Formula	Symmetry	Case	Theory	Remark	Result	observed
L21 Ni2HfSn	-	-	OFR2	-	heat of formation -0.5 eV per atom	-
tetragonal Au2 Sc1	I4/mmm, no. 139	-	SCAN	-	atomic volume 18 A^3/atom	-
rock-salt EuS	-	-	RPBE	-	second-order elastic constant C33 112 GPa; second-order elastic constant C44 27.6 GPa; second-order elastic constant C66 27.6 GPa	C44 27 GPa (ultrasonic velocity)
D8₈ Mn5Si3	-	-	r2SCAN+rVV10	-	heat of formation -0.4 eV per atom	formation enthalpy -230.1 kJ/mol
tetragonal CeVO4	I4_1/amd, no. 141	-	HSE06+D3	-	theoretical band-gap energy 2.0 eV	band gap 1.8 eV (powder, diffuse reflectance)
tetragonal Cl1 Na3 O4 W1	P4/nmm, no. 129	-	LAK	-	heat of formation -2.4 eV per atom	-
hexagonal Gd5 Si3	P6_3/mcm, no. 193	-	rev-vdW-DF2	-	atomic volume 25 A^3/atom	volume 25.19 Å³/atom (diffraction)
orthorhombic LaFeO3	Pnma, no. 62	-	HSE06+D3	-	atomic volume 12 A^3/atom	volume 12.10 Å³/atom (50 K, diffraction)
trigonal Pt1 Se2	P-3m1, no. 164	-	HSE	it relaxed far from the starting structure; the highest of several in any direction	zone-center LO phonon frequency 243 1/cm	-
K2CuGa3Se6	C2/c	on the r2SCAN+rVV10 structure	an optimally tuned hybrid with spin-orbit coupling	-	theoretical Eg^dir 3.08 eV	-
A15 V3Ga	Pm-3n	-	optB88-vdW	-	longitudinal acoustic velocity (vL) 5.25 km s⁻¹; transverse sound velocity 1.27 km s⁻¹; θD 180 K	Debye temperature 310 K (A15, calorimetric)
monazite CePO4	-	-	GGA-PBE	-	μ_spin(Ce) 0.94 μ_B	-
rock-salt KCl	Fm-3m	-	B3LYP	-	incompressibility 17 GPa	bulk modulus 18 GPa (NaCl type)
thenardite-type Cd2SiO4	-	-	HSE06+D3	-	atomic volume 12 A^3/atom	-
jadarite (NaLiHSiB3O8)	-	-	r2SCAN0	-	second-order elastic constant C33 135 GPa; second-order elastic constant C44 34.8 GPa; second-order elastic constant C66 30.8 GPa	-
CdCl2-type NiCl2	R-3m	-	r2SCAN-L	-	net magnetic moment μ 0.7 μ_B/atom	-